Calculated properties

Formula, Symmetry, Case, Functional, Result, expt.
PtRu2, Immm, -, PET-OMat-S (machine-learned potential), average volume per atom 14.4 Å^3/atom, -
VNbK6Se8, R3, -, PBEsol, harmonic mean of the directional hole effective masses 1.077 mₑ, -
NiPdCoMn, Pmmm, -, PBE, lattice parameter along the a axis 3.677 angstrom; b-axis lattice constant 3.706 angstrom; c lattice constant 3.727 angstrom; density 9.120 g/cc; mean nearest-neighbor separation 2.610 angstrom, -
GeSiS4, I-4, uniaxial [001] strain of +1.5%, PBE+D3, average volume per atom 23.0 Å^3/atom, -
Bi2In2YK, Pmm2, at 3 GPa, LDA, average volume per atom 26.9 Å^3/atom, -
SbTe4, P4/mcc, "+2.4% biaxial strain parallel to (001), zero out-of-plane strain", PBEsol, calculated bandgap energy 0.00 eV, -
VTi2WSi4, Pmm2, -, PBE, maximum first-shell bond length around silicon 3.123 angstrom, -
Sb4S3Te3, C2/m, -, MACE-MPA-0+D3(BJ) (machine-learned potential), "shear modulus (VRH average) 11.78 GPa; VRH-averaged elastic modulus E 31.03 GPa; Poisson's ratio (Voigt–Reuss–Hill average) 0.317; speed of sound (longitudinal, polycrystalline) 2.802 km/s; transverse elastic wave velocity in the polycrystal 1.450 km/s; Debye temperature from elastic constants 158.0 K", -
AlGa3P3As, Cm, -, PBE, average volume per atom 21.7 Å^3/atom, -
SnHfSr2O6, I4/m, -, r2SCAN, average electron effective mass 0.40 mₑ, -
SnZnTi4C2, P-6m2, -, PET-OMat-S (machine-learned potential), lowest Γ-point phonon frequency excluding acoustic modes (imaginary reported as negative) 78.46 1/cm, -
YVN2Br2, R3m, at 0.5 GPa, PBE+D3(BJ), calculated bandgap energy 0.90 eV, -
AgF, Pm-3m, -1% biaxial strain in the (001) plane, PBE, average volume per atom 13.9 Å^3/atom, unstrained AgF (Fm-3m): volume 14.89 Å³/atom (diffraction)
In3NPAs, Cm, uniaxial [001] strain of +1.6%, TPSS, total energy per atom referenced to zero strain 0.813 meV/atom; uniaxial stress (tension positive) 0.819 GPa, -
BiTeCl, P63mc, -0.8% biaxial strain in the (0001) plane, PBE+D3(BJ), lowest Γ-point phonon frequency excluding acoustic modes (imaginary reported as negative) 21.86 1/cm, -
half-Heusler MgAuSn, F-43m, +2.4% uniaxial strain along [110], PBEsol, density 8.459 g/cc; mean nearest-neighbor separation 2.773 angstrom; shortest Sn–neighbor distance in the first coordination shell 2.776 angstrom; maximum first-shell bond length around tin 2.802 angstrom; average transverse strain -0.715 %, -